At the PW91 level, L10 FeNi shows a density of states within about 0.2 eV of the Fermi level of 0.625 states/eV per atom, a mean Fermi velocity of 4.672 10⁵ m/s, a spin polarisation near the Fermi level of -49.85 %, a largest spin moment on one atom of 2.656 μB and an energy relative to the CsCl type structure of -133.0 meV/atom. Experiment gives FeNi (alloy, Fm-3m) an ordered moment of 2.6 μB (for Fe, neutron diffuse scattering).
At the PBEsol level, RuCo [P3m1] shows a density of states within about 0.2 eV of the Fermi level of 1.086 states/eV per atom, a spin polarisation near the Fermi level of -1.00 % and a largest spin moment on one atom of 1.433 μB.